Calculations on N3NbTa2 (P3, No. 143) (-1.6% uniaxial strain along [11-20]) with GGA-PBEsol yield a volume of 11 Å³ per atom.

Calculations on C5PbSi4 (P3m1, No. 156) with PET-OMat-S (machine-learned potential) yield a volume of 12 Å³ per atom.

With GGA-PBEsol, we obtain for SrGdCuO4 (I4mm) a volume of 12 Å³ per atom.

Calculations on zinc-blende cadmium(II) sulfide (F-43m, No. 216) with Stillinger-Weber (force field) yield an energy relative to the R3m (form 1) structure of 0.00 meV/atom.

Calculations on Ba2Cl2Cu3O4 (I4/mmm, No. 139) with PET-OMAD-S (machine-learned potential) yield a volume of 19 Å³ per atom. When it is measured, the volume is 19.10 Å³/atom (diffraction).

Calculations on Na2AgMnO3 (P42/mnm) with PBE+U yield a largest spin moment on one atom of 3.750 μB.

Calculations on Al4S2SeTe (P3m1, No. 156) with PBE+D3(BJ) yield an elastic constant C13 of 10.78 GPa, an elastic constant C33 of 34.92 GPa and an elastic constant C44 of 9.19 GPa.

Calculations on MoSe4W (P-6m2, No. 187) with GLLB-SC yield a mean electron effective mass of 0.56 electron masses.

Calculations on In3GaAl2Sb6 (P3m1) (-0.5% biaxial strain in the (11-20) plane) with GGA-PBEsol yield a strain normal to the (11-20) plane of 0.419 %.

Calculations on Mo2Se3Te (P3m1, No. 156) (-1.5% uniaxial strain along [11-20], other dimensions held) with PBE+D3(BJ) yield an energy relative to the unstrained cell of 2.627 meV/atom and a uniaxial stress, positive in tension of -2.760 GPa.

Calculations on GeSiTaTi (Pmmm, No. 47) with revTPSS (remark: doubtful: it includes the strain energy of another functional's geometry) yield a formation energy of -0.5 eV per atom.

With PW91, we obtain for silicon carbide (P3m1, No. 156) an energy relative to the P63mc structure of 1.06 meV/atom.